{"formula": "Rb3FeO4", "sg": "I-42m, #121", "xc": "r2SCAN+U", "volume [Å³ per atom]": 21}
{"formula": "Co3TeO6", "sg": "C2/c", "experimental value": "Co3TeO6 (R3): ordered moment 2.87 μB (for Co, 1.5 K, neutron powder diffraction)", "xc": "r2SCAN+U", "largest atomic moment [μB]": 2.61, "magnetisation [T]": 0.00, "lead of parallel spins over the best other order [meV per magnetic atom]": -10}
{"formula": "Tl2HgPdF6", "sg": "C2/m, #12", "xc": "r²SCAN", "volume [Å³ per atom]": 17}
{"formula": "KCaGa2Sn2", "sg": "P6_3/mmc, #194", "xc": "r²SCAN", "shear modulus [GPa]": 23, "Young's modulus [GPa]": 57}
{"formula": "CsGeBr3", "sg": "P2_12_12_1, #19", "xc": "HSE06", "calculated least direct gap [eV]": 3.97}
{"formula": "Na4MoO5", "sg": "C2/c, #15", "experimental value": "Na4MoO5 (P-1): volume 12.72 Å³/atom (diffraction)", "xc": "PBE", "volume [Å³ per atom]": 13}
{"formula": "Sr2Pb3", "sg": "P4/mbm, #127", "xc": "r²SCAN", "density [g/cm³]": 7.58, "energy above competing phases [meV/atom]": 8, "cohesive energy [eV/atom]": 3.01, "states at Fermi level [per eV per atom]": 0.50}
{"formula": "SrCrCl4", "sg": "I4/mcm", "case": "u: 4.3, double counting: following, kelvin: 600", "xc": "PBEsol+DMFT at 600 K with U = 4.3 eV, paramagnetic", "paramagnet's gap by DMFT [eV]": 2.1, "paramagnet's largest lasting local moment along one axis by DMFT [μB]": 4.0, "largest instantaneous local moment along one axis by DMFT [μB]": 4.03}
{"formula": "CoNi5Cu", "sg": "Cm, #8", "case": "double counting: fixed, kelvin: 600", "xc": "PBEsol+DMFT at 600 K with a fixed double counting, paramagnetic", "paramagnet's gap by DMFT [eV]": 0.0, "mass enhancement by DMFT": 2.3, "electronic heat capacity coefficient γ by DMFT, per formula unit [mJ/(mol K²)]": 123.5, "paramagnet's largest lasting local moment along one axis by DMFT [μB]": 1.2, "largest instantaneous local moment along one axis by DMFT [μB]": 1.72}
{"formula": "Na5ScO2F4", "sg": "P-3m1, #164", "case": "compare: mixture", "xc": "RPBE against the same mixture", "energy in RPBE above the mixture of its competing phases [meV per atom]": 11}
{"formula": "LiNb2Te4", "sg": "P-3m1, #164", "xc": "r2SCAN+D4", "volume [Å³ per atom]": 25}
{"formula": "Y2ScB5", "sg": "Cmcm, #63", "xc": "PBE", "density [g/cm³]": 4.62, "cohesive energy [eV/atom]": 6.02, "states at Fermi level [per eV per atom]": 0.34}
{"formula": "Be2B2O3", "sg": "I4_1/amd, #141", "xc": "r²SCAN", "formation energy [eV per atom]": -1.9}
{"formula": "BaGeTeO6", "sg": "P312, #149", "xc": "AFQMC on cohesion (with the RPA's size correction)", "cohesive energy by AFQMC [eV per atom]": 4.74, "share of the cohesive energy that comes from correlation [%]": 48}
{"formula": "Li2ZrO3", "sg": "C2/m, #12", "xc": "r²SCAN", "magnetic moment [μB per atom]": 0.0}
{"formula": "LiTaN2", "sg": "Pnma, #62", "xc": "r²SCAN", "volume [Å³ per atom]": 10}
{"formula": "KFe3O4", "sg": "I-42d, #122", "xc": "r2SCAN+U", "magnetic moment [μB per atom]": 0.0}
{"formula": "CaNi3CoO8", "sg": "C2/m, #12", "xc": "r2SCAN+U", "formation energy [eV per atom]": -1.3}
{"formula": "TlCu2Se2", "sg": "I4/mmm", "xc": "r2SCAN+rVV10", "volume [Å³ per atom]": 21}
{"formula": "CdFeO3", "sg": "Pnma", "xc": "r2SCAN+U", "volume [Å³ per atom]": 11}
{"formula": "K2B12H12", "sg": "Fm-3, #202", "xc": "r²SCAN", "magnetic moment [μB per atom]": 0.0}
{"formula": "Mg2TiO4", "sg": "I4/mmm, #139", "xc": "HSE06", "calculated band gap [eV]": 2.9}
{"formula": "Li3Cr2SiF12", "sg": "Fddd", "xc": "r2SCAN+U", "remark": "the magnetic order is undecided", "magnetic moment [μB per atom]": 0.4}
{"formula": "ErSF", "sg": "P4/nmm, #129", "xc": "r²SCAN", "formation energy [eV per atom]": -3.4}